As measured, KLuS2 (R-3m) has an optical gap of 4.03 eV (at room temperature, by photoluminescence excitation, on Eu-doped single-crystalline platelets).
Task: estimate the hybrid DFT (HSE06) result for potassium lutetium sulfide (KLuS2) (R-3m).
Answer: calculated energy band gap 3.28 eV